First-principles data

Zr3SOSe3Te (Cm) was studied in HSE06+D3(BJ) (remark: doubtful: it includes the strain energy of another functional's geometry), where its heat of formation equals -1.7 eV/atom. dihafnium sulfide (Hf<sub>2</sub>S) (P-3m1, No. 164) was studied in PBEsol, where its heat of formation equals -1.1 eV/atom. CdZn<sub>2</sub>CuSc<sub>3</sub>Si<sub>2</sub> (Amm2, No. 38) was studied in HSE06 (remark: doubtful: it includes the strain energy of another functional's geometry), where its heat of formation equals -0.6 eV/atom. Within HSE06, LaAu3As2 (P-1) (remark: doubtful: it includes the strain energy of another functional's geometry) is found to have a heat of formation of -0.6 eV/atom. Within PBEsol, Ga<sub>2</sub>In<sub>3</sub>AlTe<sub>6</sub> (Cm, No. 8) is found to have a heat of formation of -0.3 eV/atom. dibarium nitride (Ba<sub>2</sub>N) (R-3m, No. 166) was studied in HSE06 (remark: doubtful: it includes the strain energy of another functional's geometry), where its heat of formation equals -0.5 eV/atom. Within HSE06, SrCaZn2Si2 (P-3m1) (remark: doubtful: it includes the strain energy of another functional's geometry) is found to have a heat of formation of -0.5 eV/atom. NbTa<sub>2</sub>TiC<sub>4</sub> (P4/mmm, No. 123) was studied in PET-OMat-S (machine-learned potential), where its heat of formation equals -0.7 eV/atom. Within MACE-MPA-0+D3(BJ) (machine-learned potential), BaBi2O4 (C2/m) is found to have a heat of formation of -1.9 eV/atom. Within r2SCAN+SOC, SnZnPSb (Cc, No. 9) (remark: doubtful: it includes the strain energy of another functional's geometry) is found to have a heat of formation of -0.2 eV/atom. Within LDA, Ni<sub>2</sub>HfTe<sub>3</sub> (C2/m, No. 12) (remark: doubtful: it includes the strain energy of another functional's geometry) is found to have a heat of formation of -0.3 eV/atom. CoY<sub>3</sub>Te (P2<sub>1</sub>/m, No. 11) was studied in LDA (remark: doubtful: it includes the strain energy of another functional's geometry), where its heat of formation equals -0.7 eV/atom. ZnPd<sub>2</sub>Mg<sub>6</sub> (P-3m1, No. 164) was studied in rev-vdW-DF2 (remark: doubtful: it includes the strain energy of another functional's geometry), where its heat of formation equals -0.3 eV/atom. Experimentally, Mg2Ge (Fm-3m) has a formation enthalpy of -103 kJ/mol (least negative of the published measurements). Within PBEsol, dimagnesium germanide (Mg<sub>2</sub>Ge) (P-62m, No. 189) is found to have a heat of formation of -0.2 eV/atom. Within PBEsol, Ir<sub>2</sub>CoAlY<sub>2</sub> (C2/m, No. 12) is found to have a heat of formation of -0.7 eV/atom. A 2D sheet of MoReW<sub>2</sub>S<sub>6</sub>Se<sub>2</sub> was studied in r²SCAN, where its heat of formation equals -0.7 eV/atom. H<sub>2</sub>PbAlO<sub>2</sub>F<sub>3</sub> (P-1, No. 2) was studied in r²SCAN, where its heat of formation equals -2.4 eV/atom. Within LDA, a 2D sheet of ordered In<sub>0.5</sub>Al<sub>0.125</sub>Ga<sub>0.375</sub>S<sub>0.75</sub>Se<sub>0.25</sub> (remark: doubtful: it includes the strain energy of another functional's geometry) is found to have a heat of formation of -0.6 eV/atom. Within PET-OMat-S (machine-learned potential), Fe<sub>8</sub>Ir (I4/mmm, No. 139) is found to have a heat of formation of 0.1 eV/atom. Within HSE06, Bi<sub>3</sub>SrBa<sub>3</sub>LiO<sub>12</sub> (R-3m, No. 166) is found to have a heat of formation of -1.8 eV/atom. In the lab, BeO (α, P63mc) shows a formation enthalpy of -3.153 eV/atom (298 K). beryllium monoxide (BeO) (F-43m, No. 216) was studied in LAK (remark: doubtful: it includes the strain energy of another functional's geometry), where its heat of formation equals -3.0 eV/atom. Within rSCAN, Ga<sub>4</sub>NPAs<sub>2</sub> (I-42m, No. 121) (remark: doubtful: it includes the strain energy of another functional's geometry) is found to have a heat of formation of -0.4 eV/atom. V<sub>2</sub>CS (R-3m, No. 166) was studied in LDA (remark: doubtful: it includes the strain energy of another functional's geometry), where its heat of formation equals -0.9 eV/atom. Within PET-MAD-S 1.6 (machine-learned potential), a 2D sheet of Re<sub>2</sub>Mo<sub>3</sub>S<sub>10</sub> (Cm, No. 8) (1 layer thick) (remark: doubtful: it includes the strain energy of another functional's geometry) is found to have a heat of formation of -0.7 eV/atom. RbSrCl3 (No. 62) was studied in PET-OMat-S (machine-learned potential), where its heat of formation equals -2.5 eV/atom. CoLa<sub>2</sub>Ba (P-3m1, No. 164) was studied in PBEsol, where its heat of formation equals 0.0 eV/atom. Within vdW-DF-cx, PbCdI4 (C2/m) (remark: doubtful: it includes the strain energy of another functional's geometry) is found to have a heat of formation of -1.0 eV/atom. Within r²SCAN, Ni<sub>2</sub>PtPdFe<sub>4</sub>Mn<sub>4</sub> (Cm, No. 8) (remark: doubtful: it includes the strain energy of another functional's geometry) is found to have a heat of formation of 0.1 eV/atom. Within r²SCAN, Ni6MnFe5 (Cm) is found to have a heat of formation of 0.0 eV/atom. Ga<sub>3</sub>Mo<sub>3</sub>B (Imm2, No. 44) was studied in HSE06 (remark: doubtful: it includes the strain energy of another functional's geometry), where its heat of formation equals 0.2 eV/atom. Zr2TiIr2RhIn3 (Amm2) was studied in LDA (remark: doubtful: it includes the strain energy of another functional's geometry), where its heat of formation equals -0.6 eV/atom. Within PET-MAD-S 1.6 (machine-learned potential), SnIrSc (P-62m, No. 189) is found to have a heat of formation of -0.9 eV/atom.